We ran DFT-PBEsol on a (11-20)-oriented surface of InN (5.4 Å film) and found that its CBM depth below vacuum is 4.90 eV. Measurements on InN (P63mc) find an electron affinity of 5.8 eV. When the (0001) surface of β-Si3N4 in P63/m (5.9 Å film) is calculated with PW91, the CBM depth below vacuum is 4.01 eV. As measured, Si3N4 (amorphous) has an electron affinity of 2.1 eV. When a (0001)-oriented surface of β-Ge3N4 (7.8 Å film) is calculated with DFT-PBEsol, the CBM depth below vacuum is 5.27 eV. When a neutral S-on-Ge antisite in a sheet of GeS (32-atom cell) is calculated with HSE03 (remark: doubtful), the CBM depth below vacuum is 3.28 eV. We ran DFT-PBEsol on a (110)-oriented surface of InP (12.5 Å film) and found that its CBM depth below vacuum is 4.11 eV. In experiments on it, the electron affinity is 4.4 eV ((110) face, derived from the photoelectric threshold). We ran DFT-PBE on a (11-20)-oriented surface of MgZnSSe in No. 156 (6.0 Å film) and found that its CBM depth below vacuum is 3.42 eV. We ran r2SCAN+rVV10 on a (010)-oriented surface of Ga2Al2P3As in No. 8 (7.9 Å film) and found that its CBM depth below vacuum is 4.19 eV. When the (001) surface of ScLuO3 in C2/m (11.7 Å film) is calculated with DFT-PBE, the CBM depth below vacuum is 2.11 eV. We ran DFT-PBE on the (010) surface of GeSiO4 in Cmmm (6.1 Å film) and found that its CBM depth below vacuum is 5.93 eV. We ran hybrid DFT (HSE06) on a neutral gallium vacancy in a sheet of GaSe (32-atom cell) (remark: doubtful) and found that its CBM depth below vacuum is 5.72 eV. When a sheet of WMoS4 in Pmmn (2 layers) is calculated with HSE06@PBE, the CBM depth below vacuum is 3.77 eV. We ran DFT-PBE on a (10-10)-oriented surface of MgS in No. 186 (7.0 Å film) and found that its CBM depth below vacuum is 3.85 eV. We ran DFT (LDA) on the (11-20) surface of Si2CGe in P3m1 (3.5 Å film) and found that its CBM depth below vacuum is 4.35 eV. We ran DFT (r2SCAN) on a (010)-oriented surface of Sc2InN3 in No. 71 (6.9 Å film) and found that its CBM depth below vacuum is 2.58 eV. When the (100) surface of SiGeC2 in P-4m2 (11.0 Å film, hydrogen-capped) is calculated with SCAN, the CBM depth below vacuum is 2.65 eV. We ran PW91 on a two-dimensional structure of SnGeBi4Te8 in No. 12 (2 layers) and found that its CBM depth below vacuum is 4.10 eV. When a (10-10)-oriented surface of ZrHfC2 in No. 166 (3.8 Å film) is calculated with DFT (LDA), the CBM depth below vacuum is 3.58 eV. When a (11-20)-oriented surface of rhombohedral BiAlO3 (5.4 Å film) is calculated with DFT-PBEsol, the CBM depth below vacuum is 2.74 eV. We ran DFT (r2SCAN) on a (100)-oriented surface of tetragonal perovskite SrHfO3 (11.4 Å film) and found that its CBM depth below vacuum is 1.84 eV. We ran DFT-PBEsol on a (11-20)-oriented surface of MgZnO2 in No. 160 (9.7 Å film) and found that its CBM depth below vacuum is 3.69 eV. We ran DFT-PBE on a (10-10)-oriented surface of wurtzite CdTe in No. 186 (12.1 Å film) and found that its CBM depth below vacuum is 4.12 eV. In the lab, CdTe (zinc blende, F-43m) shows an electron affinity of 4.28 eV (300 K). We ran revPBE+D3(BJ) on a (111)-oriented surface of vacancy-ordered double perovskite Cs2SnI6 (7.0 Å film) and found that its CBM depth below vacuum is 4.98 eV. We ran HSE06@PBE on a two-dimensional structure of Ga2TeSe in No. 164 (3 layers) (remark: doubtful) and found that its CBM depth below vacuum is 4.08 eV. We ran PBE+D3(BJ) on a sheet of Bi2S3 and found that its CBM depth below vacuum is 5.37 eV. When a (010)-oriented surface of In3AlP2As2 in No. 8 (4.1 Å film) is calculated with DFT-PBEsol, the CBM depth below vacuum is 3.70 eV. When a (010)-oriented surface of TaNbAsP in No. 44 (3.4 Å film) is calculated with DFT (r2SCAN), the CBM depth below vacuum is 4.87 eV. When a (11-20)-oriented surface of Sn2GeSi in No. 160 (6.5 Å film, hydrogen-capped) is calculated with RPBE, the CBM depth below vacuum is 3.31 eV. We ran DFT (LDA) on the (11-20) surface of Cs6O2ICl in P-6m2 (8.1 Å film) and found that its CBM depth below vacuum is 1.44 eV. When a (11-20)-oriented surface of InGaN2 in No. 156 (5.0 Å film) is calculated with vdW-DF2, the CBM depth below vacuum is 4.98 eV. When a two-dimensional structure of ε-GaTe (2 layers) is calculated with DFT-PBE, the CBM depth below vacuum is 3.95 eV. When a sheet of WMo3S8 in Pm (2 layers) is calculated with PBE+D3(BJ) (remark: doubtful), the CBM depth below vacuum is 4.08 eV. When a (11-20)-oriented surface of MgCdZnTe3 in No. 156 (9.1 Å film) is calculated with PBE0@PBE, the CBM depth below vacuum is 3.14 eV.